In experiments on BiSCl (Pnma), the band gap is 1.89 eV (experimental value quoted from Springer Materials). According to HSE06@PBE, demicheleite-(Cl) (BiSCl) (Pnma, orthorhombic) has a calculated band gap of 2.41 eV.

According to PET-OMat-S (machine-learned potential), WMoO6 (Pmm2) (+1.2% biaxial strain in the (001) plane) has a volume of 14.5 Å³ per atom.

According to r²SCANh, ordered PbHf0.5Ti0.5O3 (Pmm2, orthorhombic) has a calculated band gap of 3.46 eV.

According to HSE06@PBE, Bi3Se4Br (C2/m, monoclinic) has a calculated band gap of 1.52 eV.

Experimentally, ZrC (Fm-3m) at ambient pressure has a volume of 12.98 Å³/atom (298 K, diffraction). According to PBE, zirconium carbide (ZrC) (P63/mmc, hexagonal) (pressurized to 15 GPa) has a volume of 12.2 Å³ per atom.

At the r²SCAN level, scandium aluminum oxide (ScAlO3) (R-3c, rhombohedral) shows an energy of formation of -3.48 eV per atom.

At the HSE06@PBE level, rubidium silver indium bromide (RbAgIn2Br8) (P-1, triclinic) (pressurized to 1 GPa) shows a calculated band gap of 2.00 eV.

According to PBE, intermetallic Ti7Cu3Al4 (P4mm, tetragonal) has a density of states within about 0.4 eV of the Fermi level of 0.979 states/eV per atom and a spin polarisation near the Fermi level of 0.83 %.

According to PET-OMAD-S (machine-learned potential), rock-salt LaAs (Fm-3m) (+1% uniaxial strain along [111], other dimensions held) has a lowest optical phonon at the zone centre (negative if imaginary) of 107.0 cm⁻¹.

According to PBE, zinc iron selenide (ZnFe2Se4) (Fd-3m, cubic) (remark: not the ground state) has an energy of formation of -0.29 eV per atom.

In experiments on InSb (F-43m), the shear modulus is 22.1 GPa (isotropic average of measured elastic constants), the Young's modulus is 61.9 GPa (zincblende, isotropic polycrystal average), the C11 is 69.18 GPa (zincblende, extrapolated to 0 K from 4.2 K, at 10 MHz, ultrasound), the C12 is 35.31 GPa (zinc blende, 300 K), the C44 is 30.2 GPa (cubic, single crystal, 298 K) and the Poisson's ratio is 0.27 (sphalerite). According to MACE-MPA-0 (machine-learned potential), indium antimonide (InSb) has a shear modulus (Hill average) of 16.91 GPa, a Young's modulus (Hill average) of 44.48 GPa, an elastic constant C11 of 52.43 GPa, an elastic constant C12 of 34.07 GPa, an elastic constant C44 of 25.43 GPa and a Poisson's ratio (Hill average) of 0.316.

According to PBE, a two-dimensional structure of HfNCl has an electron affinity of 4.36 eV.

According to CHGNet 0.3.0 (machine-learned potential), intermetallic Ca3In (Fm-3m, cubic) (ε_biax = +1.5% in the (111) plane) has a volume of 33.0 Å³ per atom.

According to MACE-MPA-0 (machine-learned potential), intermetallic RhAuPb4 (I422, tetragonal) has a volume of 24.7 Å³ per atom.

According to r²SCAN, ordered Cs0.5K0.5I (P-3m1, trigonal) has an energy of formation of -1.85 eV per atom.

At the PBEsol level, strontium aluminum zirconium oxide (SrAl2ZrO6) (P4/mmm, tetragonal) (with the lattice vectors of BaAl2ZrO6) shows a mean distance to the nearest neighbour of 2.000 Å and a mean distance from the Sr site to its 12 nearest neighbours of 2.757 Å.